Calculated properties

Q: What does r²SCAN+rVV10 give for the (130) surface of La2ThBi3 (Immm)?
A: The vacuum work function is 3.3 eV.

Q: What does r2SCAN give for V2GdK2RbO8 (P-3m1)?
A: The formation energy per atom is -2.8 eV per atom.

Task: estimate the r2SCAN result for Ruddlesden–Popper Sr3Ti2O7 (I4/mmm).
Answer: formation energy per atom -3.4 eV per atom

Q: What does r2SCAN give for SnGa4Ir5 (I4mm)?
A: The formation energy per atom is -0.4 eV per atom.

Q: What does HSE06 give for Sc5AuCu4O10 (C2/m)?
A: The magnetic moment is 0.0 μB/atom.

Q: What does r²SCAN+rVV10 give for IrB2 (C2/m)?
A: The formation energy per atom is 0.0 eV per atom.

Task: estimate the r²SCAN+rVV10 result for Pd2BaSb2 (I4/mmm).
Answer: formation energy per atom -0.9 eV per atom

Q: What does r²SCAN+rVV10 give for alpha-CdP2?
A: The volume per atom is 23 Å3/atom.
Measurements on it find a volume of 23.07 Å³/atom (diffraction).

Q: What does r2SCAN give for rhombohedral perovskite GaLaO3 (spin-unpolarized)?
A: The theoretical density is 7.23 g/cm³ and the cohesive energy of the solid is 6.02 eV per atom.
In the lab, GaLaO3 (perovskite, Pnma) shows a density of 7.208 g/cm³ (from unit-cell volume).

Q: What does r²SCAN give for MoTe2:Nb ([Nb] = 10^19.3 cm⁻³, growth temperature 800 °C, anion share 0.3) (remark: in holes, at the solubility limit)?
A: The log10 doping limit (cm⁻³) is 21.07.

Task: estimate the r2SCAN result for Cu2BeTe2 (P-4m2).
Answer: theoretical density 6.37 g/cm³, formation energy ΔEcp relative to the most competing phases 186 meV per atom and cohesive energy of the solid 3.27 eV per atom

Task: estimate the r2SCAN result for Ta4N5 (I4/m).
Answer: magnetic moment 0.0 μB/atom

Task: estimate the r2SCAN result for Zr2FeCo (Fm-3m).
Answer: formation energy per atom -0.2 eV per atom

Q: What does r2SCAN give for SnAu2U (I4/mmm)?
A: The volume per atom is 22 Å3/atom.
As measured, SnAu2U (Fm-3m) has a volume of 21.10 Å³/atom (diffraction).

Task: estimate the r2SCAN result for NdRhSn3 (I4mm).
Answer: volume per atom 25 Å3/atom

Q: What does HSE (25% exact exchange, 33% in cubic BN) give for BAs:Be ([Be] = 10^18.78 cm⁻³, growth temperature 900 °C, anion share 0.2)?
A: The EA − EV is 0.0488 eV.